Q: What does PET-OMAD-S+D3(BJ) (machine-learned potential) give for ordered GaSe0.125S0.875 [P3m1] (external pressure of 0.5 GPa)?
A: The V/N is 20.3 Å³ per atom.

Task: estimate the PET-OMAD-S+D3(BJ) (machine-learned potential) result for Cs2Ba2Cl3I3 [Pmmm].
Answer: formation energy -2.10 eV per atom

Q: What does PBE0@PBE give for Sr2AlTaO6 [P4/mmm]?
A: The calculated Eg^dir is 4.218 eV.

Task: estimate the PBEsol result for TiS [F-43m] (remark: doubtful: it includes the strain energy of another functional's geometry).
Answer: formation energy -1.00 eV per atom
As measured, TiS (NiAs type, P63/mmc) has a formation enthalpy of -271.96 kJ/mol, or -1.4093 eV/atom (298 K).

Task: estimate the PBEsol result for YScAlN3 [Cm] (uniaxial strain ε = +2% along [010]).
Answer: direction-averaged hole mass mh (harmonic mean) 0.424 mₑ, strain-induced change in total energy 3.918 meV/atom and uniaxial stress (tension positive) 5.604 GPa

Q: What does r²SCAN give for cubic double perovskite Sr2MnMoO6 [Fm-3m]?
A: The unit cell dimension a is 7.927 Å, the density ρ is 5.628 g/cm³ and the average nearest-neighbor distance is 2.114 Å.
Experimentally, Sr2MnMoO6 (Fm-3m) has a = 7.98 Å ((NH4)3FeF6 type) and a density of 5.516 g/cm³ ((NH4)3FeF6 type, X-ray density).

Q: What does MACE-MPA-0 (machine-learned potential) give for KCuO [F-43m] (remark: without LO-TO splitting)?
A: The maximum zone-center phonon frequency (no LO-TO splitting) is 261 cm-1.

Q: What does PET-OMat-S (machine-learned potential) give for FePt2Mn [Pmmm] (remark: not the ground state; without LO-TO splitting)?
A: The maximum zone-center phonon frequency (no LO-TO splitting) is 236 cm-1.

Q: What does WC give for Pr2O3 [P-3m1] (uniaxial strain ε = -1% along [0001])?
A: The density of states within about 0.2 eV of the Fermi energy is 1.873 states/eV per atom, the spin polarisation in the vicinity of the Fermi level is 100 % and the max. atomic spin moment ms is 1.907 Bohr magnetons.

Q: What does SevenNet-l3i5 (machine-learned potential) give for MgCuF4 [Cmmm]?
A: The lowest optical phonon frequency at Γ (imaginary shown as negative) is -96.64 cm-1.

Q: What does PBE give for PtNiSi2 [Pmc21] (+1.6% biaxial strain in the (010) plane)?
A: The V/N is 14.1 Å³ per atom.

Task: estimate the MACE-MPA-0+D3(BJ) (machine-learned potential) result for SnGeO3 [R32].
Answer: formation energy -1.45 eV per atom

Task: estimate the MACE-MPA-0 (machine-learned potential) result for rock salt HfC [Fm-3m] (+3% equibiaxial strain in (110), other strain components zero).
Answer: strain-induced change in total energy 45.02 meV/atom and ⟨σ∥⟩ (tension positive) 17.32 GPa

Task: estimate the AM05 result for BiAlO3 [R3m] (uniaxial strain ε = -0.75% along [11-20]).
Answer: calculated Eg^dir 2.860 eV

Q: What does LDA give for NiO [Fm-3m] (+0.75% biaxial strain in the (001) plane) (remark: not the ground state; doubtful)?
A: The V/N is 8.3 Å³ per atom.
In experiments on unstrained NiO (Fm-3m), the volume is 9.12 Å³/atom (diffraction).

Q: What does PBE give for Ba2HfS4 [I4/mmm] (biaxially strained by -1.5% in the (100) plane)?
A: The calculated energy band gap is 0.81 eV.